Calculated properties

| Compound | Symmetry | System | Functional | Result | experiment |
|---|---|---|---|---|---|
| InN | F-43m | +3% biaxial strain in the (111) plane | WC | volume 16.5 Å³ per atom | unstrained InN (P63mc): volume = 15.39 Å³/atom (diffraction) |
| Ti3HfSi2Ge2 | Pm | P = 3 GPa | WC | mean density of states in a window of roughly ±0.2 eV centred on EF 0.278 states/eV per atom | - |
| HfGeO4 | P-421m | - | DFT (PBE) | volume 11.2 Å³ per atom | HfGeO4 (I41/a): volume = 10.34 Å³/atom (diffraction) |
| ZnCdSeTe | R3m | - | AM05+U | computed Eg^dir 0.179 eV | - |